Calculated properties

ZnCdSn2As3Sb in P1
functional: B1WC
calculated band gap E_g: 0.39 eV

Cu2In2Sb (copper indium antimonide) in #12, (100) surface, 8.6 Å thick film
functional: DFT (PBEsol)
calculated band gap E_g: 0.00 eV

(100) ordered MgSe0.8Te0.2 surface in #119, 6.4 Å thick film
functional: DFT (PBEsol)
calculated band gap E_g: 2.03 eV

Ti2InN in P63/mmc, Pt substituting for Ti, 1 in 16
functional: DFT (PBEsol)
D(E) averaged from about 0.4 eV below to about 0.4 eV above E_F: 0.484 states/eV per atom

In2Te in Cmcm, (100) surface, 8.7 Å film
functional: DFT-LDA
D(E) averaged from about 0.2 eV below to about 0.2 eV above E_F: 0.387 states/eV per atom

Li2MgSi in F-43m, Ni substituting for Li (next to 4 Li and 4 Si), 1 in 32
functional: TASK
calculated largest eigenvalue gap in the neighborhood of the Fermi level: 0.525 eV
calculated E_gap (HOMO-LUMO): 0.000 eV

(010) intermetallic Ag4Al3 surface in #8, 4.4 Å thick film
functional: r2SCAN meta-GGA
calculated band gap E_g: 0.00 eV

BaSrGe4Sb4 in #10
functional: r2SCAN meta-GGA
θ_D from the mean sound velocity: 211.8 K

intermetallic NbMo5W in #6
functional: DFT (PBEsol)
D(E) averaged from about 0.4 eV below to about 0.4 eV above E_F: 0.540 states/eV per atom
mixing enthalpy with respect to R-3m NbMo6 and R-3m NbW6: 2.378 meV per atom

Ag2F5 (silver fluoride) in #15, (100) surface, 13.5 Å thick film
functional: HSE06 hybrid DFT
remark: doubtful: it includes the strain energy of another functional's geometry
surface energy: -0.42 J m⁻²

W2ReO9 (tungsten rhenium oxide) in #65, neutral oxygen vacancy defect (site 1 of 4), calculated in a cell of 24 atoms
functional: r2SCAN meta-GGA
D(E) averaged from about 0.4 eV below to about 0.4 eV above E_F: 0.244 states/eV per atom

ordered InSe0.5S0.5 in #186, nanosheet, 1-layer
functional: DFT-LDA
remark: doubtful: it includes the strain energy of another functional's geometry
formation energy: -0.52 eV per atom

(10-11) intermetallic V7Fe6 surface in #166, 4.0 Å thick film
functional: DFT (PBEsol)
remark: doubtful
mean NN distance: 2.280 Å
separation of the film's two opposite outermost atomic planes: 3.118 Å
min. internuclear distance: 2.187 Å

potassium bismuth disulfide (KBiS2) in #164, (10-10) surface, 14.0 Å thick film
functional: HSE06 hybrid DFT
calculated band gap E_g: 2.24 eV
measured: bulk KBiS2 (R-3m): band gap = 1.55 eV (powder, diffuse reflectance)

LaSe2 in P21/c, S substituting for Se (next to 1 Se), 1 in 16
functional: HSE06 hybrid DFT
calculated largest eigenvalue gap in the neighborhood of the Fermi level: 0.902 eV
calculated E_gap (HOMO-LUMO): 0.902 eV
measured: LaSe2 (P21/c): band gap = 1.06 eV (film, optical transmission)

intermetallic ScHfZr2 in #123, tantalum incorporated on the hafnium sublattice, on 1 of 8 sublattice sites
functional: SevenNet-l3i5 (machine-learned potential)
substitution energy E_sub: 0.53 eV

CaRh4P3 in P4/mmm, neutral Rh vacancy, 32-atom cell, from the pure elements
functional: SCAN
remark: doubtful: it includes the strain energy of another functional's geometry
E_f: 1.78 eV

Sr2CaPt6PdB2 in #12, aluminum incorporated on the platinum sublattice, on 1 of 18 sublattice sites
functional: r2SCAN meta-GGA
lattice parameter along the a axis: 9.631 Å
b-axis lattice constant: 5.532 Å
c lattice constant: 8.399 Å
average bond length at the dopant site (2 nearest neighbors): 2.393 Å
ΔV_atom/V_atom: 0.300 %

GeTiTe3 in R-3, sheet, 1 layer
functional: r2SCAN+D3(BJ)
D(E) averaged from about 0.2 eV below to about 0.2 eV above E_F: 0.569 states/eV per atom
maximum site-projected spin moment: 0.862 μ_B

Ba2YB2O6Cl in #11, neutral oxygen vacancy defect (site 2 of 4), 48-atom supercell, elemental reference states
functional: DFT (PBEsol)
E_f: 6.28 eV

BaSrCa4P2Sb2 in #107
functional: SCAN+rVV10
formation energy: -1.14 eV per atom

Pt3TeS4Se in R3, sheet, 1 layer
functional: r2SCAN+rVV10
formation energy: -0.37 eV per atom

Zr3CrSe6 (zirconium chromium selenide) in #148, bismuth incorporated on the zirconium sublattice (site 2 of 2), on 1 of 9 sublattice sites
functional: r2SCAN+rVV10
D(E) averaged from about 0.4 eV below to about 0.4 eV above E_F: 0.407 states/eV per atom
spin polarization near the Fermi level: 16.13 %
total magnetization of the cell: 13.41 μ_B
maximum site-projected spin moment: 3.894 μ_B

δ-platinum dibismuthide
functional: DFT-LDA
remark: doubtful: it includes the strain energy of another functional's geometry
formation energy: -0.24 eV per atom

Sr3Cu2Zn2Sb4 (strontium copper zinc antimonide) in #164, lithium incorporated on the zinc sublattice, on 1 of 6 sublattice sites
functional: r2SCAN meta-GGA
lattice parameter along the a axis: 4.503 Å
c lattice constant: 16.67 Å
average bond length at the dopant site (4 nearest neighbors): 2.760 Å
ΔV_atom/V_atom: 0.032 %

(010) ordered Tl2S0.5Se0.5 surface in #12, 6.5 Å thick film
functional: r2SCAN meta-GGA
calculated minimum direct band gap: 0.960 eV

AgSn2Sb in R-3m
functional: PET-OMat-S (machine-learned potential)
bulk modulus B_0: 44 GPa

intermetallic PdAu7 in #225
functional: optPBE-vdW
D(E) averaged from about 0.4 eV below to about 0.4 eV above E_F: 0.293 states/eV per atom

intermetallic BaCa2LaAg4 in #166, neutral lanthanum-on-silver antisite defect (next to 6 Ag, 3 Ba, 4 Ca and 1 La), calculated in a cell of 32 atoms
functional: DFT (PBEsol)
D(E) averaged from about 0.4 eV below to about 0.4 eV above E_F: 0.745 states/eV per atom

Fe2Co3Ge (iron cobalt germanide) in #164
functional: PET-OMat-S (machine-learned potential)
lowest ω_opt(Γ) (< 0 if imaginary): 85.86 cm-1

Cu2ZnI4 (copper zinc iodide) in #121, neutral iodine-on-copper antisite defect, 35-atom supercell, elemental reference states
functional: r2SCAN meta-GGA
E_f: 1.35 eV

zirconium orthogermanate (ZrGeO4) in #15, silver incorporated on the zirconium sublattice, on 1 of 4 sublattice sites
functional: MS2
total magnetization of the cell: 1 μ_B
maximum site-projected spin moment: 0.324 μ_B